Calculated properties

NdS (Fm-3m) / MACE-MPA-0 (machine-learned potential) / mean atomic volume 23.8 Å³/atom; vs observed: volume 23.03 Å³/atom (diffraction)
Pb$_{2}$TiZrO$_{6}$ (P4mm, tetragonal) / SevenNet-0 (machine-learned potential) / mean atomic volume 14.4 Å³/atom
10H-ZnS (P63mc), +0.5% biaxial strain in the (0001) plane / DFT-PBEsol / effective mass of electrons 0.17 mₑ; vs observed: unstrained ZnS (hexagonal (C6v)): electron mass 0.28 m_e (single crystal)
TiSi$_{2}$O$_{6}$ (C222, orthorhombic), (001)-plane biaxial strain: +2%, cell clamped out of plane / PBE0 / theoretical energy band gap 6.32 eV
Mg$_{2}$Cd$_{3}$Hg$_{3}$S$_{8}$ (P222, orthorhombic) / DFT (r2SCAN) / enthalpy of formation -0.78 eV atom⁻¹
CaPdOS (Pmmm, orthorhombic), cell parameters taken from CaCuOS / DFT-PBE / average nearest-neighbor distance ⟨d$_{NN}$⟩ 2.261 angstrom / mean bond length between the Pd site and its 4 nearest neighbours 2.134 angstrom
MnSeO4 (Cmcm), spins alternating (001) planes / hybrid DFT (HSE06) / magnetization M 0.00 μB per atom
BaTiPCl (R3m), on the lattice of BaHfPCl / DFT-PBEsol / average nearest-neighbor distance ⟨d$_{NN}$⟩ 2.724 angstrom / mean bond length between the Ti site and its 6 nearest neighbours 2.682 angstrom
ordered PdSi$_{0.25}$Ge$_{0.75}$ (P2$_{1}$/m, monoclinic), under an applied pressure of 6 GPa / DFT-PBEsol / theoretical energy band gap 0.00 eV
VTe$_{2}$, 2D form, biaxial strain ε$_{∥}$ = +3% / DFT (LDA) (remark: doubtful) / density of states N(E) averaged over approximately E$_{F}$ ± 0.2 eV 0.816 states/eV per atom / strain energy 14.15 meV/atom
K2SnBrClI4 (I4mm) / r²SCAN+D3(BJ) / mean atomic volume 37.6 Å³/atom
Mo (Im-3m) / DFT-PBE / density of states N(E) averaged over approximately E$_{F}$ ± 0.2 eV 0.623 states/eV per atom / avg. Fermi velocity v$_{F}$ 8.035 10⁵ m/s
LaCrO3 (P63/mmc) / DFT (LDA) (remark: doubtful: it includes the strain energy of another functional's geometry) / relative total energy (Pm-3m phase taken as zero) 293.4 meV/atom
GaAlN2 (P3m1) / GW (G₀W₀@PBE) / theoretical smallest direct gap 4.062 eV
ordered Sc$_{0.5}$In$_{0.5}$N (P4/mmm, tetragonal), [001] axis strained by +3%, remaining dimensions unchanged / HSE03 / theoretical smallest direct gap 1.662 eV
ordered In0.125Ga0.125Al0.75N (Pm) / DFT-PBEsol / enthalpy of formation -1.18 eV atom⁻¹
AgCuPdBi (F-43m, cubic) / DFT (r2SCAN) / density of states N(E) averaged over approximately E$_{F}$ ± 0.2 eV 0.276 states/eV per atom / avg. Fermi velocity v$_{F}$ 8.143 10⁵ m/s
Sb2Te3 (R-3m), -4.5% biaxial strain in the (0001) plane, other dimensions held / DFT (LDA) / theoretical energy band gap 0.00 eV; vs observed: unstrained Sb2Te3 (rhombohedral tetradymite-type, R-3m): band gap 0.26 eV (4.2 K, tunnelling spectroscopy)
γ-TiCu, under an applied pressure of 15 GPa / PW91 / theoretical energy band gap 0.00 eV
MnSnCl$_{6}$ (R3, rhombohedral) / DFT (LDA) / mean atomic volume 23.1 Å³/atom
InCuSnBi (P3m1, trigonal) / DFT (r2SCAN) / mass per unit volume 8.364 g/cm^3 / average nearest-neighbor distance ⟨d$_{NN}$⟩ 2.776 angstrom / a 4.495 angstrom / lattice constant c 5.742 angstrom / mean bond length between the In site and its 8 nearest neighbours 3.082 angstrom
MoReS$_{4}$ (P-6m2, hexagonal) / PBE+D3(BJ) / mass per unit volume 6.680 g/cm^3 / average nearest-neighbor distance ⟨d$_{NN}$⟩ 2.399 angstrom / a 3.140 angstrom / lattice constant c 11.95 angstrom / mean bond length between the Mo site and its 6 nearest neighbours 2.399 angstrom
NaInI$_{2}$O$_{6}$ (Pc, monoclinic), (001) plane strained biaxially by -0.75% / DFT-PBEsol / a 5.917 angstrom / cell parameter along the b axis 11.15 angstrom / lattice constant c 8.750 angstrom / mass per unit volume 3.809 g/cm^3 / average nearest-neighbor distance ⟨d$_{NN}$⟩ 1.921 angstrom / d$_{min}$(In–first shell) 1.938 angstrom
corundum-type In$_{2}$O$_{3}$ (R-3c, rhombohedral), (0001)-plane biaxial strain: +3.6%, cell clamped out of plane / DFT-PBE / theoretical energy band gap 0.42 eV; vs observed: unstrained In2O3 (corundum (α), R-3c): optical gap 3.7 eV